Calculated properties

[r2SCAN+rVV10] Ta3NbV2C6 (P3m1), W substituting for V (site 2 of 2), 1 in 8: substitution energy = 1.1 eV
[r2SCAN+D3(BJ)-ATM] monoclinic O2Zr, (110) surface plane, 10.9 Å film: calculated energy gap = 4.2 eV [measured: bulk O2Zr (P21/c): band gap = 5.5 eV]
[HSE06] Hf3LaY3 (Amm2): volume per atom = 29 Å³ per atom
[r2SCAN] SiTiZr (P4/nmm), (100) surface plane, 5.6 Å film: calculated energy gap = 0.0 eV
[r2SCAN+D3(BJ)] C5Si4Ti (I-4), neutral Va(Ti), 40-atom cell, from the pure elements: defect formation enthalpy ΔHf = 7.1 eV
[HSE06] VCoGe (Pnma): DOS within ~0.4 eV of EF = 0.298 states/eV per atom
[PBEsol] Al2FePd (P4/mmm), (110) surface plane, 4.1 Å film: net spin moment = 0.6 Bohr magnetons per atom
[PBEsol] La6BiO12 (R-3), Cl substituting for O (next to 1 Bi), 1 in 24: DOS within ~0.4 eV of EF = 0.723 states/eV per atom
[r2SCAN] HfNi3Zn2 (P-3m1): DOS within ~0.4 eV of EF = 0.570 states/eV per atom
[r2SCAN] CrIr (Pmma), (100) surface, 8.3 Å film: DOS within ~0.2 eV of EF = 0.907 states/eV per atom
[PET-OMat-S (machine-learned potential)] wurtzite CdSe, Sb(Cd), 1 in 18: substitution energy = 1.9 eV
[LDA] NbNi2 (I4/mmm), (001) surface, 7.8 Å film: work function = 5.3 eV
[r2SCAN] Co6Si4Zr (P-6m2), neutral Va(Si) (6-fold site), 33-atom cell (remark: doubtful): DOS within ~0.4 eV of EF = 0.538 states/eV per atom, spin polarisation in the vicinity of the Fermi level = -10.39 %, total magnetization of the cell = 5.159 Bohr magnetons, maximum spin magnetic moment on a single atom = 1.458 Bohr magnetons
[WC] PdRu3Si3Zr2 (Amm2), (110) surface plane, 7.1 Å film: work function = 4.2 eV
[vdW-DF3-opt2] Pt3Se8Ti (P-3m1), neutral F(i), 36-atom cell, from the pure elements (remark: doubtful: it includes the strain energy of another functional's geometry): defect formation enthalpy ΔHf = -2.0 eV
[HSE06] Mo5NbTa4 (P4/mmm), (101) surface plane, 9.4 Å film: DOS within ~0.2 eV of EF = 0.670 states/eV per atom